Simulation summary

OsSeTe (space group Pmn21) was studied in r²SCAN, where its bulk modulus equals 140 GPa.
O5Y2Zr (space group C2/c) (+1.5% equibiaxial strain in (001)) was studied in MACE-MPA-0+D3(BJ) (machine-learned potential), where its energy relative to the unstrained cell equals 4.556 meV/atom and its mean in-plane stress, positive in tension equals 3.333 GPa.
ReSSe (space group P-6m2) (on the lattice of WSSe) was studied in r2SCAN+rVV10, where its magnetic moment equals 0.20 μB/atom.
A two-dimensional structure of CoMoS2Se2 (uniaxial ΔL/L_0 = +1.5% along the in-plane direction orthogonal to a shortest lattice vector) was studied in GGA-PBE, where its magnetic moment equals 0.16 μB/atom.
Within MACE-MPA-0 (machine-learned potential), O8SSc8Te3 (space group P4/mmm) is found to have a volume of 15.8 Å³/atom.
AlB5P6 (space group P-6m2) was studied in GFN1-xTB (tight binding), where its volume equals 17.7 Å³/atom.
Au2CoCuPd2 (space group Pm) ((001) plane strained biaxially by +2%, remaining dimensions unchanged) was studied in GGA-PBEsol, where its magnetic moment equals 0.39 μB/atom.
NiAs-type PtSn (space group P63/mmc) (+2% uniaxial strain along [1-100]) was studied in SCAN, where its density of states within about 0.2 eV of the Fermi level equals 0.338 states/eV per atom and its mean Fermi velocity equals 10.46 10⁵ m/s.
Within PET-MAD-S 1.6 (machine-learned potential), Sr2TiNbO6 (space group Fm-3m) (+1% uniaxial strain along [110]) is found to have a volume of 12.6 Å³/atom.
Measurements on unstrained WO3 (P21/c) find a smallest direct gap of 3.5 eV (direct optical gap, photoelectrochemical). WO3 (space group Pm-3m) (-4.5% uniaxial strain along [001]) was studied in GGA-PBE, where its computed smallest direct gap equals 1.645 eV.
A sheet of WSeTe was studied in DFT-LDA (remark: doubtful), where its ionization potential equals 5.56 eV.
Ag2ClBr (space group Imma) (+1.2% biaxial strain in the (001) plane) was studied in PBE+D3(BJ), where its computed band gap equals 0.66 eV.
Within PBE+D3(BJ), Cl6TiV (space group P-31m) (+1.6% axial strain along [0001] at fixed cross-section) is found to have a computed band gap of 0.00 eV.
Within GGA-PBE, WPO5 (space group Pnma) (remark: doubtful: it includes the strain energy of another functional's geometry) is found to have a formation energy of -2.11 eV/atom.
Experimentally, unstrained Ta2O5 (Amm2) has a band gap of 4.0 eV (powder, diffuse reflectance). tantala (space group C2/m) (-1.6% uniaxial deformation along [010]) was studied in rev-vdW-DF2, where its computed smallest direct gap equals 3.424 eV.
Within GGA-PBEsol, iron(III) oxide (space group R-3c) (-1% equibiaxial strain in (0001)) is found to have a strain normal to the (0001) plane of 1.242 %.
Within GGA-PBEsol, CuScO2 (space group P-6m2) is found to have a lattice constant a of 3.624 Å, a lattice constant c of 4.234 Å, a density of 4.845 g/cm³ and a mean distance to the nearest neighbour of 2.092 Å.
Experiment gives unstrained CoFe (Pm-3m) a volume of 11.66 Å³/atom (diffraction). Within EAM (force field), CoFe (space group Pm-3m) (+2% uniaxial deformation along [111]) is found to have a volume of 11.5 Å³/atom.
hexagonal yttrium orthoaluminate (space group P63/mmc) (-2.4% uniaxial deformation along [1-100]) was studied in GGA-PBEsol, where its electron effective mass equals 0.40 m_e.
Within r²SCAN, Al2As2GaP (space group P3m1) (+1.5% uniaxial deformation along [0001]) is found to have a computed band gap of 1.60 eV.
Experimentally, Zr3N4 (cubic (c-Zr3N4), I-43d) has a band gap of 1.6 eV. Within B3LYP, spinel zirconium(IV) nitride is found to have a computed smallest direct gap of 2.203 eV.
Within MACE-MPA-0 (machine-learned potential), Ba2NbZrO6 (space group P4/mmm) (remark: without LO-TO splitting) is found to have a highest zone-center phonon of 586 cm-1.
Experimentally, CaF2 (Fm-3m) has a = 5.463 Å (cubic, 300 K) and a density of 3.18 g/cm³ (natural). CaF2 (space group Fm-3m) was studied in GGA-PBE, where its lattice constant a equals 5.511 Å, its density equals 3.098 g/cm³ and its mean distance to the nearest neighbour equals 2.386 Å.
Within DFT-LDA, Ca2O4Ta (space group Cmce) is found to have a density of states within about 0.4 eV of the Fermi level of 0.334 states/eV per atom.